First-principles data

Calculations on the (111) surface of PdSn2 [Fm-3m] with DFT-r2SCAN yield an E_surf of 0.59 J m-2.
With r²SCAN+rVV10, we obtain for rhombohedral Ni2SnI6(11-20) [R3m, No. 160] an E_surf of 0.26 J m-2.
With DFT-r2SCAN, we obtain for the (11-20) surface of Sc2WAl3 [R-3m] an E_surf of 1.82 J m-2.
Calculations on Th3P4-type Ti3N4 [I-43d] (ion: Cu, by: interstitial, directions: 1) with HSE06 (on a learned potential's structures, which DFT didn't relax again where its forces were small, with any size correction from that potential's own relaxations, and in HSE06's lattice) (remark: here with no correction for the supercell's size) yield a HSE06-calculated migration energy Em of Cu_i along the easiest route of 0.89 eV.
With DFT-r2SCAN, we obtain for hexagonal Pt6AlSi2 [P-62m, No. 189] a computed electronic band gap of 0.00 eV.
Calculations on tetragonal MgPt4In [I4/mmm, No. 139] with DFT-PBEsol yield a magnetic moment of 0.00 μB/atom.
With DFT-r2SCAN, we obtain for cubic Cs2AgGe3Sb [P2_13, No. 198] a magnetic moment of 0.00 μB/atom.
With G₀W₀@r²SCAN (with r²SCAN's spin-orbit coupling added), we obtain for Zn2InAlAs2S2 [P21] a computed direct bandgap Eg,dir (G0W0 with SOC) of 2.06 eV and a computed energy of the minimum direct gap above Eg in G₀W₀ with SO coupling of 0.04 eV.
Calculations on monoclinic Ni5Mo7O26 [P2, No. 3] with r²SCANh yield a magnetic moment of 0.00 μB/atom.
Calculations on tetragonal La2PtO4 [I4/mmm, No. 139] with DFT-r2SCAN yield a volume per atom of 15.0 Å³/atom.
Calculations on rhombohedral W2Au2C [R-3m, No. 166] with DFT-r2SCAN yield a volume per atom of 14.3 Å³/atom.
Calculations on tetragonal NiGa2 [I4/mmm, No. 139] with DFT-r2SCAN yield a magnetic moment of 0.00 μB/atom.
Calculations on tetragonal LaBiO2Se [I4_1/amd, No. 141] with DFT-r2SCAN yield a magnetic moment of 0.00 μB/atom.
With r²SCAN+rVV10, we obtain for triclinic MgNiIn4Al4F30 [P-1, No. 2] a mass per unit volume of 4.32 g/cm^3, an E_compound − E_competing phases of 19 meV atom⁻¹ and a cohesive energy of 4.66 eV per atom.
Calculations on orthorhombic Lu3RhS6 [Fdd2, No. 43] with G₀W₀@r²SCAN yield a computed Eg,dir − Eg (G0W0, no excitonic effects) of 0.01 eV.
With DD-RSH-CAM with spin-orbit coupling, we obtain for monoclinic ordered Mg0.5Cd0.5GeN2 [Pc, No. 7] a computed excess of the smallest direct bandgap over the fundamental bandgap at the DD-RSH-CAM level of 0.24 eV.
With DFT-r2SCAN, we obtain for tetragonal CoPt3Cu2 [P4/mmm, No. 123] a mass per unit volume of 15.88 g/cm^3, an E_compound − E_competing phases of 11 meV atom⁻¹, a cohesive energy of 5.09 eV per atom and a N(EF) of 0.60 per eV per atom.
Calculations on monoclinic AsO2 (arsenic dioxide) [C2/c, No. 15] with r²SCAN+rVV10 yield a volume per atom of 10.3 Å³/atom. Experiment gives AsO2 (Pnma) a volume of 13.63 Å³/atom (diffraction).
Calculations on AlB2-type calcium diboride with r²SCAN+rVV10 yield a volume per atom of 12.1 Å³/atom.
Calculations on tetragonal ZrSb2 (zirconium diantimonide) [I4/mcm, No. 140] with DFT-PBEsol yield a volume per atom of 23.5 Å³/atom. Experiment gives ZrSb2 (Pnnm) a volume of 24.13 Å³/atom (diffraction).
Calculations on La3CoC4 [C2/m] with r²SCAN+rVV10 yield a bulk modulus of 104 GPa.
With DFT-r2SCAN, we obtain for trigonal YZr2N [P-3m1, No. 164] a bulk modulus of 103 GPa.
Calculations on rhombohedral ordered In0.5Ga0.5N(01-15) [R3m, No. 160] with DFT-r2SCAN (remark: may be polar) yield an E_surf of 1.87 J m-2.
Calculations on ZrOS [P213] with DFT-HSE06 yield a computed min. direct gap of 4.24 eV and a bandgap calculated with spin–orbit coupling (SOC) of 3.49 eV.